Calculated properties

WReMoNbS8 (Pmm2), -1% (010) biaxial strain / PBE+D3(BJ) / volume: 17 Å³ per atom
hcp hafnium metal (P63/mmc) / PBE / volume: 22 Å³ per atom; vs measured: volume = 22.38 Å³/atom (diffraction)
cubic CaTiO3 (Pm-3m), started as Pm-3m / PBEsol (remark: doubtful: it includes the strain energy of another functional's geometry) / formation energy: -3.2 eV per atom; vs measured: CaTiO3 (Pnma): formation enthalpy = -1660.6 kJ/mol (298 K)
chalcopyrite copper aluminum selenide (I-42d), +1.5% (001) biaxial strain / PET-OMAD-S (machine-learned potential) / energy relative to the unstrained cell: 2.096 meV/atom / mean in-plane stress, positive in tension: 1.049 GPa
MoNbN2 (P-3m1), +3% (11-20) biaxial strain / PET-OMAD-S (machine-learned potential) / volume: 11 Å³ per atom
MoCrN2 (R-3m) / MACE-MPA-0 (machine-learned potential) (remark: not the ground state) / volume: 10 Å³ per atom
MnCrO4 (manganese(II) chromate), two-dimensional crystal / WC / formation energy: -1.8 eV per atom
RuNiGeSi (Pm) / PBEsol / volume: 13 Å³ per atom
TiNbCSi (R3m), at 5 GPa / SevenNet-l3i5 (machine-learned potential) / volume: 13 Å³ per atom
GaScCdC2 (P-4m2), constrained to the MgScGaC2 lattice / PBEsol (remark: without LO-TO splitting) / highest zone-center phonon: 518 cm⁻¹
Zn5SeTe4 (R3m) / PBEsol / formation energy: -0.4 eV per atom
PbSnBr4 (R-3m) / rev-vdW-DF2 / elastic constant C33: 18.20 GPa / elastic constant C44: 7.19 GPa / Poisson's ratio (Hill average): 0.305